## ordered KAgSi0.5Ge0.5O3 in #5
PBEsol+D3 results
volume per atom: 14 Å³/atom

## LaH2F in #191
AM05 results
volume per atom: 17 Å³/atom

## LaPt5 in P6/mmm
r²SCAN results
volume per atom: 19 Å³/atom
lab value: volume = 18.42 Å³/atom (diffraction)

## Zr2Ni2In in #127
MACE-MPA-0 (machine-learned potential) results
volume per atom: 17 Å³/atom

## Cd2P3I in #15
GGA-PBEsol results
volume per atom: 23 Å³/atom
lab value: Cd2P3I (Cc): volume = 23.74 Å³/atom (diffraction)

## cubic barium titanate in #221
PBE+U results
volume per atom: 13 Å³/atom
lab value: volume = 13.14 Å³/atom (298 K, diffraction)

## WSSe in Cm
SevenNet-l3i5+D3(BJ) (machine-learned potential) results
volume per atom: 19 Å³/atom

## Al2Cu in #164
PET-OMat-S (machine-learned potential) results
volume per atom: 15 Å³/atom
lab value: Al2Cu (I4/mcm): volume = 14.96 Å³/atom (diffraction)

## ScAgGe in #189
r²SCAN results
volume per atom: 18 Å³/atom

## ordered CsTlBr0.5Cl2.5 in #107
PBEsol+D3(BJ) results
volume per atom: 33 Å³/atom

## rhombohedral nickel subsulfide
GGA-PBEsol results
volume per atom: 13 Å³/atom
lab value: volume = 13.50 Å³/atom (diffraction)

## ordered InP0.5As0.5 in #160
PBE+D3(BJ) results
volume per atom: 27 Å³/atom

## orthorhombic platinum monogermanide
GGA-PBEsol results
volume per atom: 16 Å³/atom
lab value: volume = 16.08 Å³/atom (diffraction)

## NiAl in R-3m
LDA results
volume per atom: 12 Å³/atom
lab value: NiAl (Pm-3m): volume = 11.96 Å³/atom (diffraction)

## antifluorite sodium selenide
r²SCAN results
volume per atom: 26 Å³/atom
lab value: volume = 26.31 Å³/atom (diffraction)

## niobium phosphide in #109
LDA results
volume per atom: 15 Å³/atom

## In2Al2S5O in C2
r²SCAN results
volume per atom: 18 Å³/atom

## ordered Ga0.75Al0.25P0.75Sb0.25 in #25
PW91 results
volume per atom: 23 Å³/atom

## zinc metagermanate in #8
rigid-ion Morse (force field) results
volume per atom: 11 Å³/atom

## SnO in Pmn21
r2SCAN+rVV10 results
volume per atom: 19 Å³/atom
lab value: SnO (P4/nmm): volume = 17.48 Å³/atom (diffraction)

## Mg3AlScO6 in #8
GGA-PBEsol results
volume per atom: 12 Å³/atom

## CoZnTe2 in #160
GGA-PBEsol results
volume per atom: 25 Å³/atom

## Zr3N2 in R-3c
GGA-PBE results
volume per atom: 15 Å³/atom

## Nb2W3 in Fmmm
MACE-MPA-0 (machine-learned potential) results
volume per atom: 17 Å³/atom

## ordered Mg0.5Zn0.5O in #166
MACE-MPA-0 (machine-learned potential) results
volume per atom: 10 Å³/atom

## ordered Sn0.375Si0.125Ge0.5 in #215
PET-OMat-S (machine-learned potential) results
volume per atom: 28 Å³/atom

## NbMoS2Se2 in #6
rVV10 results
volume per atom: 21 Å³/atom

## fluorite-type cobalt disilicide
r²SCAN results
volume per atom: 13 Å³/atom
lab value: volume = 12.87 Å³/atom (diffraction)

## ordered RbSn2Cl2.5Br2.5 in #8
PET-OMat-S (machine-learned potential) results
volume per atom: 34 Å³/atom

## ordered ZnGa0.5Al1.5O4 in #166
GGA-PBEsol results
volume per atom: 10 Å³/atom

## Mg3P2 in Pn-3m
PW91 results
volume per atom: 22 Å³/atom
lab value: volume = 20.75 Å³/atom (diffraction)

## 2H ε-gallium selenide
PET-MAD-S 1.6+D3(BJ) (machine-learned potential) results
volume per atom: 24 Å³/atom
lab value: volume = 24.14 Å³/atom (diffraction)